Simulation summary

Compound; Symmetry; System; Theory; Remark; Result; lab value
WTi2SnS8; C2/m, No. 12; neutral antisite tin on the titanium sublattice, 36-atom host supercell, chemical potentials taken from the elemental phases; HSE06 hybrid DFT; doubtful: it includes the strain energy of another functional's geometry; defect formation enthalpy ΔHf 3.2 eV; -
In3AlGa2As3Sb3; P31m, No. 157; -; LAK; -; computed band-gap energy 0.3 eV; -
CsHS2O7; P-1, No. 2; (001) face, film thickness 8.6 Å; HSE06 hybrid DFT; -; "distance between the top and bottom atomic planes of the slab 7.970 Å; closest atom–atom distance 1.019 Å"; -
Mn3Fe4; R3m, No. 160; -; DFT (PBEsol); "not the ground state; doubtful: the cells may be in different spin or electronic states, so their differences needn't come from the stated change"; average DOS within approximately ±0.4 eV of the Fermi level 1.506 states/eV per atom; -
tetragonal strontium titanium trioxide; -; gold replacing titanium, 1/8 substitution; GAM; doubtful; "total magnetic moment per cell 0.112 μB; largest local magnetic moment (spin contribution) 0.041 μB"; -
Mo3VSe5Te3; Pm, No. 6; -; PET-MAD-S 1.6 (machine-learned potential); doubtful: it includes the strain energy of another functional's geometry; E_f -0.6 eV atom⁻¹; -
Co3Cu; P4/mmm, No. 123; (110) face, film thickness 3.5 Å; PBEsol+SOC; -; "average DOS within approximately ±0.2 eV of the Fermi level 1.081 states/eV per atom; largest local magnetic moment (spin contribution) 1.754 μB; maximum absolute m_orb over all atomic sites 0.098 μB"; -
CaV2Ga4; I4/mmm, No. 139; (101) face, film thickness 12.1 Å; r2SCAN+SOC; doubtful: it includes the strain energy of another functional's geometry; γ_surf 1.5 J/m2; -
Hf3Zr3MnSn2; P-62m; -; SCAN+rVV10; -; average DOS within approximately ±0.4 eV of the Fermi level 0.959 states/eV per atom; -
IrIn3; Pnma, No. 62; (110) face, film thickness 5.5 Å; r2SCAN meta-GGA; -; "nearest-neighbor distance averaged over all atoms 2.685 Å; distance between the top and bottom atomic planes of the slab 4.126 Å; closest atom–atom distance 2.630 Å"; -
ScHfAg; Pnma; -; MACE-MPA-0 (machine-learned potential); without LO-TO splitting; highest phonon wavenumber at q = 0 (without LO–TO splitting) 209 cm^-1; -
Ti3Ni4; R-3, No. 148; sodium replacing nickel (14-fold site), 1/16 substitution; HSE06 hybrid DFT; -; average DOS within approximately ±0.4 eV of the Fermi level 0.576 states/eV per atom; -
CoPtZn2; Fm-3m, No. 225; copper replacing zinc, 1/16 substitution; DFT (PBEsol); -; "a 5.872 Å; doped-site bond distance d_avg, averaged over the 8 nearest neighbours 2.537 Å; volumetric strain based on volume per atom -0.300 %"; -
ScPdGa4; P2_1/m, No. 11; mercury replacing gallium (10-fold site), 1/16 substitution; OFR2; -; average DOS within approximately ±0.4 eV of the Fermi level 0.314 states/eV per atom; -
ScPt2Si2; P4/nmm; Ni substituting for Si (4-fold site), 1 in 16; DFT (PBEsol); -; average DOS within approximately ±0.4 eV of the Fermi level 0.515 states/eV per atom; -
PdNi2Zn3; P4/mmm, No. 123; -; GAM; -; average DOS within approximately ±0.2 eV of the Fermi level 0.334 states/eV per atom; -
RbMgSb; P4/nmm; -; HSEsol+SOC; -; "computed minimum direct band gap 1.482 eV; harmonic average of the effective mass of holes over crystal directions 0.450 m0"; -
ThCr2Si2-type TbFe2Ge2; I4/mmm; -; BEEF-vdW; -; net magnetic moment μ 1.4 μB per atom; saturation moment per atom 1.7 μB (in a saturating field, along c, 2 K, SQUID magnetisation at 70 kOe)
SmRu2Ge2; I4/mmm, No. 139; -; v2-sregTM; -; "average DOS within approximately ±0.2 eV of the Fermi level 1.228 states/eV per atom; degree of spin polarisation around EF 51.05 %; largest local magnetic moment (spin contribution) 5.266 μB"; -
AgSn4Sb5; I4/mmm, No. 139; (100) face, film thickness 8.5 Å; r2SCAN meta-GGA; -; "nearest-neighbor distance averaged over all atoms 2.863 Å; distance between the top and bottom atomic planes of the slab 8.885 Å; closest atom–atom distance 2.681 Å"; -
GeS2; Fdd2; (010) surface, 20.7 Å film; TPSS; doubtful: it includes the strain energy of another functional's geometry; γ_surf 0.2 J/m2; -
Ga5Al7; C2/m, No. 12; neutral aluminum vacancy defect (next to 6 Al and 6 Ga), 36 atoms/cell; HSE12s; -; average DOS within approximately ±0.4 eV of the Fermi level 0.335 states/eV per atom; -
Fe3Co4; -; (001) film, about 10 Å thick ({100} on the underlying cubic axes), with Mn for the outermost Co; r2SCAN meta-GGA; -; "average DOS within approximately ±0.2 eV of the Fermi level 0.322 states/eV per atom; degree of spin polarisation around EF -12.89 %; largest local magnetic moment (spin contribution) 3.929 μB"; -
La3Al4; Immm, No. 71; -; HSE06 hybrid DFT; -; E_f -0.5 eV atom⁻¹; -
Zr5Sb3; P6_3/mcm, No. 193; neutral zirconium vacancy defect (5-fold site), Zr-rich case, periodic cell with 32 atoms; PET-MAD-S 1.6 (machine-learned potential); -; defect formation enthalpy ΔHf 1.6 eV; -
Nb4AuAlC2; P-6m2, No. 187; (11-20) face, film thickness 7.8 Å; HSE06 hybrid DFT; -; average DOS within approximately ±0.2 eV of the Fermi level 0.376 states/eV per atom; -
Ta8Pt; Fmmm, No. 69; titanium replacing tantalum (next to 8 Ta), 1/32 substitution; r2SCAN meta-GGA; -; "a 4.663 Å; lattice parameter b 9.901 Å; unit-cell edge length c 13.69 Å; doped-site bond distance d_avg, averaged over the 8 nearest neighbours 2.836 Å; volumetric strain based on volume per atom -0.148 %"; -
CsLiI2; P4/nmm, No. 129; (100) face, film thickness 11.0 Å; r2SCAN+rVV10; -; electron affinity 1.5 eV; -
Au6Cu5; Immm, No. 71; (001) face, film thickness 5.9 Å; HSEsol; doubtful: it includes the strain energy of another functional's geometry; γ_surf 1.3 J/m2; -
SiBi3S6; Cmc2_1, No. 36; antimony replacing silicon, 1/4 substitution; HSE06 hybrid DFT; -; average DOS within approximately ±0.4 eV of the Fermi level 0.067 states/eV per atom; -
Cs2CaI2Cl2; I4/mmm, No. 139; -; WC; -; E_f -2.1 eV atom⁻¹; -
Hg2Zn8S2Te3Se5; C2, No. 5; -; r2SCAN meta-GGA; -; "mean bond length at the Se site for 4-fold coordination 2.526 Å; mean bond length at the Te site for 4-fold coordination 2.642 Å"; -